First-principles data

According to PET-OMat-S (machine-learned potential), Ca2AuIn3 (space group Cm) has a volume of 26.2 A^3/atom. According to HSE06+D3(BJ), PoTe3Se8 (space group C2) has a volume of 26.8 A^3/atom. At the vdW-DF2 level, TiCu2Al (space group Fm-3m) (-1.5% [110] uniaxial strain) shows a volume of 14.4 A^3/atom. When unstrained TiCu2Al (Fm-3m) is measured, the volume is 13.66 Å³/atom (diffraction). According to PET-OMat-S (machine-learned potential), ZnGa2HfN4 (space group I-42m) has a volume of 12.7 A^3/atom.